{"compound": "C1 O4 Ta1", "space_group": "P42/mnm", "method": "r²SCAN", "net magnetization [μB/atom]": 0.0}
{"compound": "Ag1 Au1 Se1", "space_group": "C2/m", "method": "r²SCAN", "net magnetization [μB/atom]": 0.0}
{"compound": "C1 Ga2 Mn2", "space_group": "P63/mmc", "method": "r²SCAN", "remark": "the magnetic order is undecided", "net magnetization [μB/atom]": 0.9}
{"compound": "Mn1 O5 Sc1 Th1", "space_group": "P21/c", "method": "r2SCAN+U", "net magnetization [μB/atom]": 0.0}
{"compound": "Cs1 Fe3 O6 Sr1", "space_group": "P21", "method": "HSE06", "net magnetization [μB/atom]": 0.0}
{"compound": "Be2 Fe1", "space_group": "Fd-3m", "measured": "Be2 Fe1 (P63/mmc): saturation moment per atom = 0.65 μB (magnetization)", "method": "r²SCAN", "net magnetization [μB/atom]": 0.7}
{"compound": "Sn3Ge2", "space_group": "C2", "method": "r²SCAN", "net magnetization [μB/atom]": 0.0}
{"compound": "Cu1 I6 O1 Ru2", "space_group": "P2/c", "method": "r2SCAN+rVV10", "remark": "the magnetic order is undecided", "net magnetization [μB/atom]": 0.1}
{"compound": "Co1 Cu1 Fe1 S4 Zn1", "space_group": "P-4m2", "method": "r2SCAN+rVV10", "net magnetization [μB/atom]": 0.0}
{"compound": "La1 Pt1 Sr1", "space_group": "Pmmn", "method": "r2SCAN+rVV10", "net magnetization [μB/atom]": 0.0}
{"compound": "Ba3 La2 Sb4", "space_group": "P41", "method": "r²SCAN", "net magnetization [μB/atom]": 0.0}
{"compound": "TaNbO5", "space_group": "Pmc21", "method": "r2SCAN+rVV10", "net magnetization [μB/atom]": 0.0}